crystal  symmetry  system  method  remark  result  observed
(001) Br5 In1 Na4 surface  I4/m  12.2 Å film  r2SCAN+rVV10  -  electron affinity χ 1.54 eV  -
LaCo4B4  P42/n  (001) surface, 3.8 Å film  MS-PBEl  -  electronic DOS in a window of about ±0.2 eV centered on the Fermi energy 0.691 states/eV per atom  -
(100) Ag1 Cu7 surface  I4/mmm  5.5 Å film  HSE06  -  WF 4.34 eV  -
(001) Cr1 S3 Sb1 surface  Pnma  18.8 Å film  r2SCAN+rVV10  -  largest local spin magnetic moment μ_spin 2.924 Bohr magnetons  -
AlB2P2As  C2  Se substituting for P (next to 2 Al and 2 B), 1 in 12  r2SCAN  -  ΔE_sub 0.57 eV  -
Rb3KCu2P2  Pm  neutral Rb vacancy (site 3 of 3), 32-atom cell  r2SCAN  doubtful: the moment doesn't fit the electron count, so bands are partly filled on this k-mesh  net spin magnetic moment per cell 0.512 Bohr magnetons; largest local spin magnetic moment μ_spin 0.061 Bohr magnetons  -
In5 Pd1 Y3  P31m  -  r2SCAN  -  electronic DOS in a window of about ±0.4 eV centered on the Fermi energy 0.316 states/eV per atom  -
Zn5S2SeTe2  R3m  (11-20) surface, 6.0 Å film  r2SCAN  -  surface energy per unit area 0.33 J/m²  -
Cd1 Sn1 Te4 Zn2  I-4  -  PBEsol  doubtful: the cell is unstable against strain in DFT  C11 51.67 GPa; C12 37.35 GPa; C13 35.26 GPa; C33 44.21 GPa; C44 -9.07 GPa  -
Al5 Co1  P-3m1  -  r2SCAN  -  net magnetic moment μ 0.14 μB per atom  -
post-perovskite MgGeO3  -  Ti on the Ge site, 1 in 6  AK13  -  calculated maximum gap around the Fermi energy 3.133 eV; calculated E_LUMO − E_HOMO 3.133 eV  undoped MgGeO3 (Pbca): optical gap = 5.68 eV (polycrystal, 295 K, diffuse reflectance)
Po2 Rb2 Zn1  Ibam  neutral Rb vacancy, 30-atom cell, from the pure elements  PET-MAD-S 1.6 (machine-learned potential)  -  formation enthalpy 2.53 eV  -
(100) Hf2 Mo1 Si2 Ta1 surface  Pmn2_1  7.0 Å film  EV93  -  WF 3.56 eV  -
Rb2K2BeAs2  -  (11-20) film, about 8 Å thick (on the ordered crystal's own axes), with Mg for the outermost Be  HSE06  -  calculated energy gap 0.79 eV  -
Ta4NbC5  I4/m  (001) surface, 4.4 Å film  r2SCAN  -  WF 3.16 eV  -
4H-NbSe2  -  Te on the Se site (site 1 of 4), 12.5% Te  GFN1-xTB (tight binding)  -  electronic DOS in a window of about ±0.4 eV centered on the Fermi energy 1.153 states/eV per atom  -
Cd2ZnSeTe2  I-4m2  (100) surface, 8.8 Å film  HSEsol  -  ionisation energy 5.84 eV  -
Lu2O2Se  P-3m1  (11-20) surface, 7.4 Å film  PBEsol+D3  -  electron affinity χ 2.35 eV  -
(100) Hf2 Ni2 Sn1 surface  P4_2/mnm  3.5 Å film  HSE06  doubtful: it includes the strain energy of another functional's geometry  surface energy per unit area 2.06 J/m²  -
Au8 Ga2 Mg1  P-1  -  r2SCAN  doubtful  electronic DOS in a window of about ±0.4 eV centered on the Fermi energy 0.243 states/eV per atom  -
Al1 B1 In1 P3  Imm2  -  r2SCAN  -  calculated minimum direct energy gap 0.802 eV  -
Li2H8AsPC2O6  P2_1  -  MACE-MPA-0+D3(BJ) (machine-learned potential)  -  LiH4PCO3–LiH4AsCO3 mixing energy (P21/c endmembers as reference) 0.292 meV per atom  -
(11-20) Ag1 Al3 Ni1 Pt1 surface  P3m1  4.3 Å film  PBEsol  doubtful  electronic DOS in a window of about ±0.2 eV centered on the Fermi energy 0.679 states/eV per atom  -
(110) Co1 Cu2 Ni3 surface  P4mm  3.5 Å film  GAM  -  electronic DOS in a window of about ±0.2 eV centered on the Fermi energy 1.473 states/eV per atom; largest local spin magnetic moment μ_spin 1.957 Bohr magnetons  -